Calculated properties

According to HSE, CaMnSi2O6 (No. 15) has a highest magnetic moment on any atom of 4.24 μ_B, a magnetisation μ0M of 0.00 T and a min(E_non-FM) − EFM of -11 meV per magnetic atom.

At the r²SCAN level, Ti3Nb13 (No. 38) shows a mean atomic volume of 18 Å³/atom.

At the r2SCAN+D4 level, Bi2GeTe4 (R-3m) shows a net magnetic moment μ of 0.0 μB per atom.

At the r²SCAN level, ordered Zr0.75Ti0.25O2 (No. 121) shows an E_f of -3.6 eV atom⁻¹.

According to r²SCAN, Dy4NiTl (No. 216) has a shear elastic modulus of 26 GPa and a Young's modulus of 69 GPa.

At the r²SCAN level, Ba2YFe3O8 (P4/mmm) shows a mean atomic volume of 13 Å³/atom.

According to r2SCAN+rVV10, Ca2BiF (No. 63) has a net magnetic moment μ of 0.0 μB per atom.

According to r²SCAN, Na3BrCl2 (No. 164) has a net magnetic moment μ of 0.0 μB per atom.

At the r²SCAN level, Er3ZrN4 (No. 65) shows an E_f of -2.1 eV atom⁻¹.

According to r²SCAN, Na2P (No. 12) has a density ρ of 1.93 g/cm³ and a cohesive energy of 2.27 eV atom⁻¹.

At the r2SCAN+U level, Ce4Mn4O11 (No. 6) shows a computed bandgap energy of 0.3 eV.

According to r²SCAN, LiSr2Bi2O6 (No. 4) has a density ρ of 6.88 g/cm³, a cohesive energy of 4.38 eV atom⁻¹ and a total DOS at the Fermi energy of 0.167 per eV per atom.

According to r²SCAN, L12 TaRh3 (No. 221) has a computed bandgap energy of 0.0 eV.

According to G₀W₀@r2SCAN, InGeSe3 (P-31m) has an offset of the lowest direct bandgap above the fundamental bandgap in one-shot GW before excitonic corrections of 0.40 eV.

At the r²SCAN level, YHf3N4 (No. 166) shows an E_f of -1.9 eV atom⁻¹.

At the r²SCAN level, Ba4ZnSi3 (No. 25) shows an E_f of -0.4 eV atom⁻¹.

At the r²SCAN level, L12 Fe3Ga (Pm-3m) (remark: not an altermagnet) shows a current spin polarization along the optimal direction of 0.00 %, a maximum altermagnetic splitting ΔE_max of 0.00 eV and an average altermagnetic (AM) splitting of opposite-spin bands of 0.000 eV.

According to diffusion Monte Carlo on cohesion (with LDA's fixed nodes, against r2SCAN+rVV10), Sb4S5Cl2 (Pnma) has a ΔE_coh (DMC − DFT) of -0.15 eV atom⁻¹.

According to a constant relaxation time in r2SCAN with spin-orbit coupling, ZrAuIn (No. 216) (temperature: 300, doping: 20) has a constant-relaxation-time thermoelectric power for 10²⁰ electrons/cm³ at room temperature of -134 μV/K and a thermopower at room temperature for hole doping of 10²⁰ cm⁻³ within the constant scattering time approximation of 213 μV/K.

At the r²SCAN level, geikielite (MgTiO3) (No. 148) shows a net magnetic moment μ of 0.0 μB per atom.

According to AFQMC on cohesion (with the RPA's size correction), anti-La2O3-type Mg3N2 has a cohesive energy from auxiliary-field quantum Monte Carlo of 3.669 eV atom⁻¹ and a correlation fraction of the cohesive energy (E_coh^corr/E_coh) of 46 %. Measurements on Mg3N2 (Ia-3) find a cohesive energy of 3.8124 eV per atom (0 K).

According to r²SCAN, a (211)-oriented tetragonal SrSnO3 surface has an E_surf of 1.4 J m⁻².

According to r²SCAN, Cu3AsS4 (No. 121) has a mean atomic volume of 18 Å³/atom. As measured, Cu3AsS4 (Pmn21) has a volume of 18.46 Å³/atom (diffraction).

According to r²SCAN, YPtCu (No. 62) has a density ρ of 10.33 g/cm³, an energy above the convex hull of competing phases of 29 meV/atom, a cohesive energy of 5.44 eV atom⁻¹ and a total DOS at the Fermi energy of 0.47 per eV per atom.